Simulation summary

r2SCAN+rVV10 predicts that Be2HfMg3B26 (space group P1) has a volume of 8 Å³ per atom. r2SCAN meta-GGA predicts that CuAcSe2 (space group P2_1/c) has a net magnetization of 0.0 μ_B/atom. r2SCAN+rVV10 predicts that Rb3SbTe4 (space group I-43m) has a volume of 41 Å³ per atom. r2SCAN with spin-orbit coupling predicts that CdGa2Se4 (space group R3) has a spin-orbit split-off energy Δ_SO (r2SCAN) of 0.353 eV, a r2SCAN spin splitting at the valence band maximum of 0.000 meV, a coefficient of the k-linear term in the valence-band-edge spin splitting calculated with r2SCAN of 0.07 eV Å, a proportion of Rashba-type spin texture at the VB edge calculated with r²SCAN of 95 % and a proportion of spin along one axis at the top of the valence band (r2SCAN meta-GGA) of 50 %. DFT (PBEsol) gives TaNi12Si3 (space group Im-3m) an enthalpy of formation of -0.5 eV atom⁻¹. r2SCAN meta-GGA gives the (111) surface of NaSrCaSiO4F (space group Fmmm) an E_vac − E_VBM of 5.8 eV. r2SCAN+rVV10 gives La5As4Se (space group Immm) a shear modulus of 44 GPa and a modulus of elasticity of 110 GPa. HSE06 hybrid DFT gives Li2BiTaO6 (space group R3) a calculated bandgap energy of 2.9 eV. r2SCAN+rVV10 gives AlScTeO6 (space group P4_2nm) an electron effective mass m* of 0.66 m₀. r2SCAN meta-GGA predicts that Bi10Rh9Zr10 (space group C222) has a volume of 22 Å³ per atom. r2SCAN meta-GGA gives Ti16Lu15PbO56 (space group R-3m) a volume of 11 Å³ per atom. r2SCAN meta-GGA gives Al9Ru2Ba (space group P6/mmm) (elements: metals) (remark: another defect is cheaper) a formation energy E_f of the most favorable swap defect between two different elements of 2.84 eV. HSE06+D3 gives SrAg2GeS4 (space group I-42m) a calculated bandgap energy of 1.4 eV. When SrAg2GeS4 (I-42m) is measured, the band gap is 1.73 eV (tetragonal Ag2BaGeS4 type, powder, diffuse reflectance). DD-RSH-CAM with spin-orbit coupling predicts that ZnHg3F4 (space group P2_1/c) has a calculated bandgap energy of 2.7 eV. r2SCAN+rVV10 predicts that H7ONGe2Cl6 (space group R3) has a theoretical density of 2.31 g/cm^3 and an E_coh of 3.21 eV atom⁻¹. r2SCAN meta-GGA predicts that Zr4HgBi2N3 (space group P-3m1) has a net magnetization of 0.0 μ_B/atom. r2SCAN+rVV10 gives K2PtSb2 (space group Cmmm) a volume of 32 Å³ per atom. DFT (PBEsol) gives Ta2HfB2C2 (space group P-6m2) (rich: C) an E_surf for the lowest-energy termination of the most easily formed face in the C-rich limit of 3.38 J m⁻² and a work function of the most stable termination of the lowest-energy surface in the C-rich limit of 6.30 eV. HSE06+D3 predicts that SnCaTe2 (space group P4/mmm) has a volume of 31 Å³ per atom. r2SCAN meta-GGA gives Y23ScFeSi7 (space group P1) an enthalpy of formation of -0.4 eV atom⁻¹. HSE06 hybrid DFT predicts that Cu2Mg2Sr2BaAs2P2 (space group P-3) has a calculated minimum direct energy gap of 1.57 eV, a calculated electronic band gap E_g with SOC included of 1.15 eV, a theoretical density of 4.50 g/cm^3 and an energy above the convex hull of competing phases of 36 meV per atom. r2SCAN meta-GGA predicts that ThBeN2 (space group Pnma) has a clamped-ion permittivity ε_∞ computed with the r2SCAN functional of 7.47. r2SCAN meta-GGA gives LiMg2AlO4 (space group Pmc21) a net magnetization of 0.0 μ_B/atom. r2SCAN meta-GGA gives HfZnGa5P7 (space group C222) a volume of 21 Å³ per atom.